Computed values

| compound | symmetry | lab value | theory | volume [Å³/atom] |
|---|---|---|---|---|
| barium strontium oxide BaSr5O6 | P-62m | - | rigid-ion Morse (force field) | 18 |
| SiO2 | I-4 | SiO2 (P3221): volume 12.57 Å³/atom (diffraction) | DFT (PBEsol) | 16 |